First-principles data

Mg$_3$CrS$_4$ (magnesium chromium sulfide) (Pm$\bar{3}$m, #221) was studied in GGA-PBE, where its largest atomic moment equals 3.51 μB, its magnetisation equals 0.33 T, its size of the spin polarisation at Fermi level equals 100 % and its lead of parallel spins over the best other order equals 82 meV per magnetic atom.
Within r²SCAN+rVV10, TaMn$_4$As$_4$F (I$\bar{4}$, #82) is found to have a volume of 21.7 Å³ per atom.
ZrMo$_2$O$_8$ (zirconium molybdenum oxide) (C2/m, #12) was studied in r²SCAN+rVV10, where its formation energy equals -2.54 eV per atom.
Within r²SCAN, As$_2$P$_2$Te (P2$_1$, #4) is found to have a computed band gap of 1.00 eV.
Within r²SCAN, Hf$_3$Os$_2$Ir intermetallic (P$\bar{3}$m1, #164) is found to have a bulk modulus of 225 GPa.
Within r²SCAN+rVV10, ThSbAs (P4/nmm, #129) is found to have a computed band gap of 0.00 eV.
Within r²SCAN+U, CuMn$_2$F$_6$ (copper manganese fluoride) (C2, #5) (remark: the magnetic order is undecided) is found to have a largest atomic moment of 4.23 μB, a magnetisation of 0.24 T and a lead of parallel spins over the best other order of -33 meV per magnetic atom.
Sr$_2$HfGeO$_6$ (P4/mbm, #127) was studied in r²SCAN+rVV10, where its density equals 7.09 g/cm³, its energy above competing phases equals 39 meV/atom and its cohesive energy equals 6.29 eV/atom.
Within r²SCAN, NaAg$_3$O$_2$ (sodium silver oxide) (Ibam, #72) is found to have a formation energy of -0.57 eV per atom.
CuGaSe$_2$ (copper gallium selenide) (C222, #21) was studied in HSE, where its volume equals 22.1 Å³ per atom. Measurements on CuGaSe2 (I-42d) find a volume of 21.76 Å³/atom (293 K, diffraction).
SrNiO$_3$ (strontium nickel oxide) (C2/m, #12) was studied in r²SCAN+U, where its computed band gap equals 1.87 eV.
Within r²SCAN, GdAuAl3 (P4/mmm) is found to have a density of 7.32 g/cm³, an energy above competing phases of 42 meV/atom, a cohesive energy of 4.25 eV/atom and a states at Fermi level of 0.24 per eV per atom.
Ca$_3$ZnSi$_5$O$_{14}$ (P321, #150) was studied in HSE, where its net magnetic moment equals 0.00 μB per atom.
Within r²SCAN, Au$_4$SiO$_4$ (P4$_2$/nmc, #137) is found to have a volume of 19.0 Å³ per atom.
β-Li$_3$VO$_4$ was studied in HSE, where its computed band gap equals 5.74 eV. In experiments on it, the optical gap is 3.87 eV (single crystal, UV-visible transmission edge).
Within rev-vdW-DF2, HfBeC (hafnium beryllium carbide) (P6$_3$/mmc, #194) is found to have a density of 11.07 g/cm³, an energy above competing phases of 101 meV/atom and a states at Fermi level of 0.11 per eV per atom.
NaMg$_2$InTe$_4$ (sodium magnesium indium telluride) (Pmn2$_1$, #31) was studied in r²SCAN+rVV10, where its density equals 4.07 g/cm³ and its cohesive energy equals 3.03 eV/atom.
Within r²SCAN+U, K$_2$CoPdF$_6$ (potassium cobalt palladium fluoride) (P4/mmm, #123) is found to have a largest atomic moment of 2.58 μB, a magnetisation of 0.00 T and a lead of parallel spins over the best other order of -187 meV per magnetic atom.
Cs$_2$KCdCl$_5$ (cesium potassium cadmium chloride) (Pmm2, #25) was studied in r²SCAN+rVV10, where its net magnetic moment equals 0.00 μB per atom.
Within GGA-PBE, Fe$_3$Sb$_2$S$_4$ (P2$_1$/c, #14) is found to have a computed band gap of 0.00 eV.
NaPO$_3$ (P2$_1$2$_1$2$_1$, #19) was studied in HSE, where its computed band gap equals 7.03 eV.
Within r²SCAN, cubic rubidium hexaiodopalladate is found to have a formation energy of -0.89 eV per atom.
Pb3GeTe4 (R-3m) was studied in rev-vdW-DF2, where its volume equals 32.6 Å³ per atom.
Within r²SCAN, C36 ScFe$_2$ is found to have a density of 5.96 g/cm³, an energy above competing phases of 8 meV/atom, a cohesive energy of 4.61 eV/atom and a states at Fermi level of 0.60 per eV per atom.
CsAsF6 (R-3) was studied in PBE0, where its net magnetic moment equals 0.00 μB per atom.
Within r²SCAN, Fe$_3$Br$_2$Cl$_6$ (P1, #1) is found to have a formation energy of -0.98 eV per atom.
Ca6Ti6GeF40 (P1) was studied in r²SCAN+U, where its formation energy equals -3.77 eV per atom.
Within r²SCAN+rVV10, Rb$_2$OsTaO$_6$ (rubidium osmium tantalum oxide) (Imma, #74) is found to have a net magnetic moment of 0.00 μB per atom.
KAgNiF$_6$ (potassium silver nickel fluoride) (F$\bar{4}$3m, #216) was studied in r²SCAN+U, where its formation energy equals -2.01 eV per atom.
Within HSE06+D3, Bi$_2$Se$_3$ (bismuth selenide) (Pnma, #62) is found to have a net magnetic moment of 0.00 μB per atom.
Within r²SCAN, SrCaF$_4$ (strontium calcium fluoride) (I4$_1$/amd, #141) is found to have a density of 3.82 g/cm³, an energy above competing phases of 14 meV/atom and a cohesive energy of 5.46 eV/atom.
Within r²SCAN, Na3PO4 (Pmn21) is found to have a density of 2.51 g/cm³, an energy above competing phases of 13 meV/atom and a cohesive energy of 4.60 eV/atom. In the lab, Na3PO4 (P-421c) shows a cohesive energy of 3550.7 kJ/mol (enthalpy of atomisation at 298 K).